Simulation summary

Sn4Ge2S3Te3 [P2/m], at 4.5 gigapascals | r²SCAN | volume 25 Å³/atom
NbMoAuAl5 [Pmm2] | AM05 (remark: doubtful: it includes the strain energy of another functional's geometry) | formation enthalpy -0.4 eV per atom
GeBr4 [C2/c] | GLLB-SC | theoretical min. direct gap 5.304 eV
In4NP2As [Pm], biaxially strained by -2% in the (100) plane | GGA-PBEsol | strain energy 8.922 meV atom⁻¹ | average in-plane stress (tensile positive) -3.076 GPa
C3H5Br5NNb [Pna21] | PET-MAD-S 1.6+D3(BJ) (machine-learned potential) | lowest zone-center optical phonon frequency (negative if imaginary) 14.90 cm-1
D0a NbNi3, uniaxially strained by -3% along [100] | PET-OMAD-S (machine-learned potential) | volume 12 Å³/atom [experiment: unstrained NbNi3 (Pmmn): volume 12.32 Å³/atom (diffraction)]
ZrSnSe2S2 [P-4], under biaxial strain of +2.4% in the (110) plane, other dimensions fixed | HSE06@PBE | theoretical bandgap 2.0 eV
Na4K2I5Cl [C2/m], on the lattice of Na4Ag2I5Cl | r²SCAN | hole eff. mass (directional harmonic avg.) 0.821 m_e
NbAu3Ni [C2/c] | GGA-PBEsol | volume 16 Å³/atom
C2HgN2 [I-42d], +1.5% shear strain between [110] and [001] | HSE06+BSE | Eb (lowest direct exciton) 1.585 eV | E_opt (first bright exciton) 5.121 eV | index of refraction at 589 nm (excitons included) 1.739 [experiment: unstrained C2HgN2 (tetragonal, I-42d): refractive index 1.645 (at 589 nm, single value for anisotropic crystal)]
B6Sb [R-3m], fixed B6As cell | GGA-PBEsol | mean nearest-neighbour (NN) spacing 1.748 Å | average nearest-neighbor distance at the 3-coordinate Sb site 2.055 Å
SnGeO3 [R-3], uniaxially strained by +2% along [11-20] | r2SCAN+rVV10 | average lateral strain -0.611 %
C8H6N2O2Se4 [P-1], under biaxial strain of +1.6% in the (100) plane, other dimensions fixed | r2SCAN+D3(BJ) | theoretical bandgap 0.9 eV
Ru2Ir9Co [P4/mmm], +0.5% biaxial strain in the (100) plane | optPBE-vdW (remark: doubtful) | net magnetization 0.1 μB per atom
pyrite-type PbO2 | MACE-MPA-0 (machine-learned potential) | volume 14 Å³/atom [experiment: PbO2 (P42/mnm): volume 13.87 Å³/atom (diffraction)]
Au3AsS4 [I-42m] | TASK | DOS within ~0.2 eV of EF 0.061 states/eV per atom
Nb3Al4 [I4/mmm] | GGA-PBEsol | theoretical bandgap 0.0 eV
BaTeCl [C2/m] | M11-L | hole eff. mass (directional harmonic avg.) 1.522 m_e
InB3P3As [Cm] | r²SCAN | average nearest-neighbor distance at the 4-coordinate In site 2.394 Å
RhCuF6 [C2/m], C2/m order with 100% unlike pairs | HSE | theoretical bandgap 2.1 eV
Ag2GeS3 [Cmc21], biaxially strained by +2.4% in the (100) plane | GGA-PBEsol | strain energy 6.137 meV atom⁻¹ | average in-plane stress (tensile positive) 1.954 GPa
Rh5Ni3 [I-4m2] | r²SCAN (remark: doubtful) | volume 13 Å³/atom
C6H7N3O3 [P21/c], biaxially strained by -0.8% in the (001) plane | HSE06+D3(BJ) | effective mass of electrons 3.47 m_e
Ni2AuIn [Pm-3m] | HSE | DOS within ~0.4 eV of EF 0.364 states/eV per atom
CsBH2F2 [P-4m2], Pmm2 atomic arrangement with 0% mixed pairs | DD-r2SCANH | theoretical bandgap 9.7 eV
ZrCoSi3 [Cmmm] | PET-OMat-S (machine-learned potential) (remark: without LO-TO splitting) | ω_max(Γ) 502 cm-1
AgNi2Sn4 [R-3m] | PET-OMat-S (machine-learned potential) (remark: without LO-TO splitting) | ω_max(Γ) 184 cm-1
Co2Pd8Ga [C2/m] | vdW-DF | theoretical bandgap 0.0 eV
Nb2ReTe6 [C2/m] | rev-vdW-DF2 | volume 26 Å³/atom
Ca2CuF8 [C2/m], +1% biaxial strain in the (010) plane | PBEsol+DMFT | theoretical bandgap 0.0 eV
Ca3Ta2O3Te4 [P63] | r²SCAN (remark: doubtful: the average over energy may be far from the value at the Fermi level itself, and can even change the other way) | DOS within ~0.4 eV of EF 0.301 states/eV per atom
Ti2IrGe2 [P4/mbm] | r²SCAN | DOS within ~0.2 eV of EF 0.537 states/eV per atom